With PET-OMat-S (machine-learned potential), we obtain for Cr3SiO8 (Pmmm) (remark: without LO-TO splitting) an ω_max(Γ) of 743 cm-1.
Calculations on TaNb5N6 (C2/m) with LDA yield an electronic density of states near the Fermi level (within about 0.4 eV) of 0.295 states/eV per atom.
Calculations on SrHCl (P63/mmc) with r2SCAN yield a lowest Γ-point phonon frequency excluding acoustic modes (imaginary reported as negative) of 83.87 cm-1.
With PBE+D3(BJ), we obtain for ZrS2 (P63mc) a calculated minimum direct band gap of 1.424 eV.
Calculations on PdNi7 (P2/m) (biaxially strained by -1.5% in the (001) plane) with MACE-MPA-0 (machine-learned potential) yield an E_strain of 7.278 meV per atom and an average in-plane stress (tensile positive) of -6.979 GPa.
With LDA, we obtain for Al2PAs (P3m1) a cell volume per atom of 21 A^3/atom.
Calculations on Hf3VCN3 (Amm2) (under +1.5% shear between [010] and [001]) with LDA (remark: doubtful) yield an E_strain of 1.158 meV per atom and a shear stress of 2.308 GPa.
With PBE, we obtain for SrCaSTe (R3m) a cell volume per atom of 30 A^3/atom.
Calculations on InAl3N4 (P3m1) (biaxially strained by -1% in the (0001) plane) with PBEsol yield a calculated band gap of 1.3 eV.
Calculations on In4NPAs2 (P-42m) (at 0.5 GPa) with r2SCAN yield a calculated band gap of 0.0 eV.
With r2SCAN, we obtain for α-CuGaO2 a cell volume per atom of 11 A^3/atom. As measured, it has a volume of 11.32 Å³/atom (diffraction).
Calculations on YInN2 (P4/mmm) with PBEsol (remark: doubtful) yield an electronic density of states near the Fermi level (within about 0.2 eV) of 0.031 states/eV per atom.
Calculations on Cd4AgGaO6 (P2/m) with MACE-MPA-0 (machine-learned potential) yield a lowest Γ-point phonon frequency excluding acoustic modes (imaginary reported as negative) of -103.8 cm-1.
Calculations on Nb2RhGa (Pmmm) with LDA yield an electronic density of states near the Fermi level (within about 0.2 eV) of 0.610 states/eV per atom and an average Fermi velocity of 4.856 10⁵ m/s.
Calculations on PdPt3Ni4Si8 (Pm) with PET-OMat-S (machine-learned potential) yield a cell volume per atom of 14 A^3/atom.
Calculations on InGaSb2 (P3m1) with PBE yield a cell volume per atom of 33 A^3/atom.
Calculations on GaAlAs2 (P-4m2) (-3% biaxial strain in the (001) plane) with PBEsol yield an ε⊥ (normal to the (001) plane) of 2.815 %.
Calculations on Na2InAl (F-43m) with PBEsol yield an enthalpy of formation of 0.0 eV atom⁻¹.
With WC, we obtain for In2NAs (P3m1) a calculated band gap of 0.0 eV.
With PBE, we obtain for pilsenite (Bi4Te3) (biaxially strained by -3% in the (0001) plane) a unit-cell parameter a of 4.374 Å, a cell parameter along the c axis of 44.66 Å, a volumetric mass density of 8.206 g/cm3, a nearest-neighbor distance averaged over all atoms of 3.101 Å, a shortest bond length from Te to its first coordination sphere of 3.082 Å and a maximum distance from Te to its first-shell neighbors of 3.268 Å. In the lab, unstrained Bi4Te3 (R-3m) shows a = 4.447 Å (powder XRD). In the lab, unstrained Bi4Te3 (pilsenite, R-3m) shows a density of 8.45 g/cm³.
Calculations on BiGaSe2Te (R3m) with LDA yield a cell volume per atom of 26 A^3/atom.
Calculations on W3Nb3PtAg (Pmmm) with r2SCAN yield a volumetric mass density of 14.11 g/cm3, a nearest-neighbor distance averaged over all atoms of 2.775 Å, a unit-cell parameter a of 3.402 Å, a unit-cell edge length b of 4.438 Å, a cell parameter along the c axis of 8.834 Å and a mean distance between the niobium site and the 12 closest atoms of 2.909 Å.
With GLLB-SC, we obtain for cubic SrHfO3 a calculated band gap of 6.8 eV. In experiments on SrHfO3 (Pm-3m), the band gap is 6.1 eV (cubic perovskite).
Calculations on In2Ga2Se3Te (P3m1) (under +2.25% shear between [1-100] and [0001]) with r2SCAN+D3(BJ) yield a calculated band gap of 0.2 eV.